Simulation summary

monoclinic ordered Sn0.5Ge0.5O2 [P21/c] by PBEsol -> volume 10.7 Å³/atom
trigonal AlGa3SeS3 [P3m1] by MACE-MPA-0+D3(BJ) (machine-learned potential) -> volume 22.8 Å³/atom
monoclinic Ru2Cu3Al5 [C2/m] by r²SCAN -> volume 13.1 Å³/atom
tetragonal LiIn2Ag [P4/mmm] by r²SCAN -> volume 20.0 Å³/atom
monoclinic TiNbSi4 [P21/m] by WC -> volume 14.5 Å³/atom
orthorhombic Fe2PtPd [Pmmm] by PBEsol -> volume 13.3 Å³/atom
layered LiCoO2 [R-3m] by PET-OMat-S (machine-learned potential) -> volume 8.1 Å³/atom; vs experiment: volume 8.06 Å³/atom (diffraction)
cubic Si [Ia-3] by LDA -> volume 17.7 Å³/atom; vs experiment: volume 18.26 Å³/atom (diffraction)
trigonal Nb2N3 [P-3m1] by PBEsol -> volume 10.3 Å³/atom
NdMn6Si5Ge [P6mm] by PBE -> volume 13.6 Å³/atom
orthorhombic TiIrO4 [Cmmm] by PBE -> volume 10.9 Å³/atom
hexagonal InGaO3 by PBEsol -> volume 11.8 Å³/atom; vs experiment: volume 11.42 Å³/atom (diffraction)
monoclinic PtPdTe4 [P21/c] by PET-OMAD-S (machine-learned potential) -> volume 23.8 Å³/atom
tetragonal ordered Hf0.8Ti0.2N [I4/mmm] by PBEsol -> volume 11.1 Å³/atom
Zr3GeO8 [I-42m] by LDA -> volume 10.6 Å³/atom; vs experiment: volume 10.91 Å³/atom (diffraction)
tetragonal ordered NaBr0.5Cl0.5 [P4/mmm] by PET-OMat-S (machine-learned potential) -> volume 25.4 Å³/atom
Mg6As2BiSb [Fmm2] by PBE -> volume 27.4 Å³/atom
rhombohedral InGa2Al2As5 [R3m] by PET-MAD-S 1.6 (machine-learned potential) -> volume 24.0 Å³/atom
cubic Fe2HfO4 [Fd-3m] by PBEsol -> volume 11.5 Å³/atom
CuTaO3 [R-3c] by PBEsol -> volume 11.0 Å³/atom
NaBiSe2 [Fd-3m] by MACE-MPA-0 (machine-learned potential) -> volume 27.5 Å³/atom
orthorhombic SrMgC2O6 [Pmc21] by PBE -> volume 11.7 Å³/atom
BiSb3S3Te3 [Cm] by LDA -> volume 27.2 Å³/atom
L12 LaSn3 [Pm-3m] by PET-OMat-S (machine-learned potential) -> volume 27.9 Å³/atom; vs experiment: volume 27.17 Å³/atom (diffraction)